At the PBEsol level, Fe2Co3Ni3 in P4mm (-0.75% uniaxial strain along [110]) shows an atomic volume of 11 Å^3/atom.
According to PBEsol, HfTiO4 in P-4m2 has an atomic volume of 10 Å^3/atom.
At the r2SCAN level, orthorhombic MgO₄Sn₂Zn in Pmmm, orthorhombic shows an atomic volume of 14 Å^3/atom.
At the PBEsol level, Ba2ZrTiO6 in P4/mmm (-1% uniaxial strain along [110]) shows an atomic volume of 13 Å^3/atom.
According to PBEsol, trigonal GeO₄Si in P321, trigonal has an atomic volume of 17 Å^3/atom.
At the GFN1-xTB (tight binding) level, trigonal Nb₃S₄Se₄Ta in P3m1, trigonal shows an atomic volume of 17 Å^3/atom.
At the r2SCAN level, monoclinic AsNb₂P in Pc, monoclinic (-1% uniaxial strain along [100]) shows an atomic volume of 17 Å^3/atom.
At the PBEsol level, cubic Cl₆Cs₂NaY in Fm3̄m, cubic shows an atomic volume of 30 Å^3/atom. As measured, it has a volume of 30.97 Å³/atom (diffraction).
At the SevenNet-0 (machine-learned potential) level, CaIrO3-type Ga2O3 in Cmcm shows an atomic volume of 10 Å^3/atom. Measurements on Ga2O3 (C2/m) find a volume of 10.44 Å³/atom (273 K, diffraction).
According to PBEsol, monoclinic Ni₃PdSi₄Ti₄ in Pm, monoclinic has an atomic volume of 13 Å^3/atom.
At the PBE+U level, monoclinic Co₄Li₃O₈Sn in C2/m, monoclinic shows an atomic volume of 10 Å^3/atom.
According to PET-OMat-S (machine-learned potential), monoclinic Co₂RhRu in C2/m, monoclinic (+2% biaxial strain in the (100) plane) has an atomic volume of 13 Å^3/atom.
According to optB88-vdW, hexagonal S₄TaW in P6̄m2, hexagonal (at 1.5 GPa) has an atomic volume of 19 Å^3/atom.
According to PBEsol, tetragonal GeSc₂Te₄ in I4̄m2, tetragonal (+0.8% biaxial strain in the (001) plane) has an atomic volume of 28 Å^3/atom.
At the PBE level, trigonal Ge₂Pt₃SiTi₃ in P3m1, trigonal (-1% biaxial strain in the (0001) plane) shows an atomic volume of 17 Å^3/atom.
According to PBE+D3(BJ), monoclinic AuCl₄Ga in C2/m, monoclinic (at 3 GPa) has an atomic volume of 22 Å^3/atom.